How well do first-principles methods describe RbLa9Ir4O24 (I4/m)?

### Volume
| source | value | notes |
|---|---|---|
| DFT (r2SCAN) | 14.12 Å³/atom | calculated |
| measured | 14.04 Å³/atom | diffraction |